DFT results

Q: What does DFT (PBEsol) give for hcp Fe (P63/mmc, no. 194) (spins parallel)?
A: The volume per atom is 10 Å³/atom.
Experiment gives Fe (Im-3m) a volume of 11.77 Å³/atom (300 K, diffraction).

Q: What does r2SCAN meta-GGA give for CoZr4N5 (I4/m, no. 87) (spins alternating (110) planes)?
A: The computed energy band gap is 0.0 eV.

Task: estimate the MVS result for Mo3Ta5 (P4/mmm, no. 123).
Answer: electronic density of states near the Fermi level (within about 0.2 eV) 0.885 states/eV per atom

Q: What does DFT (PBEsol) give for Gd2BiO2 (I4/mmm) (+2% biaxial strain in the (001) plane)?
A: The strain along the (001) plane normal is -1.409 %.